Calculated properties

Task: estimate the PBE+D3 result for orthorhombic BaV2O6·H2O [P212121].
Answer: bulk modulus 35 GPa

Q: What does BLYP give for C14 Al2Hf [P63/mmc]?
A: The volume is 17.8 Å³/atom.

Q: What does RPA give for tetragonal TlSe [I4/mcm] (on the r2SCAN+rVV10 structure)?
A: The cohesive energy is 2.65 eV per atom.

Q: What does optB88-vdW give for orthorhombic Re2P (rhenium phosphide) [Pnma]?
A: The isotropic shear modulus is 176 GPa, the isotropic Young's modulus is 438 GPa, the isotropic Poisson's ratio is 0.247, the elastic constant C11 is 607 GPa, the elastic constant C12 is 198 GPa and the elastic constant C13 is 182 GPa.

Q: What does BLYP give for inverse spinel Fe2MgO4 [Imma]?
A: The volume is 10.8 Å³/atom.
As measured, Fe2MgO4 (P4122) has a volume of 9.98 Å³/atom (diffraction).

Task: estimate the revPBE+D3 result for orthorhombic KTiO5As [Pna21].
Answer: volume 14.7 Å³/atom
Experimentally, KTiO5As (Pna21) has a volume of 14.43 Å³/atom (293 K, diffraction).

Q: What does vdW-DF-cx give for orthorhombic YNiSi3 (yttrium nickel silicide) [Cmmm]?
A: The longitudinal speed of sound is 7.23 km/s, the transverse speed of sound is 4.35 km/s and the Debye temperature is 567 K.
In experiments on it, the Debye temperature is 466 K (orthorhombic Cmmm, single crystal, calorimetric, thermal relaxation calorimetry).

Task: estimate the LAK result for C15 Zn2Zr [Fd-3m].
Answer: volume 17.4 Å³/atom
When it is measured, the volume is 16.86 Å³/atom (diffraction).

Q: What does evGW0 give for antifluorite Mg2Ge (on the r2SCAN structure)?
A: The calculated band gap is 0.77 eV.
Measurements on Mg2Ge (Fm-3m) find a band gap of 0.57 eV (0 K, indirect).

Task: estimate the RPBE result for tetragonal KIO4 [I41/a].
Answer: lattice constant a 6.033 Å and lattice constant c 13.955 Å
In experiments on it, a = 5.726, c = 12.607 Å (single crystal, 297 K, single-crystal X-ray diffraction).

Task: estimate the LAK result for RuGa2 [Fddd].
Answer: volume 14.6 Å³/atom

Task: estimate the PBEsol result for rock-salt RbI (on the r2SCAN+rVV10 structure) (remark: on the structure from r²SCAN+rVV10).
Answer: electronic permittivity 2.86
Experimentally, RbI (Fm-3m) has an electronic permittivity of 2.6 (table mostly at 300 K).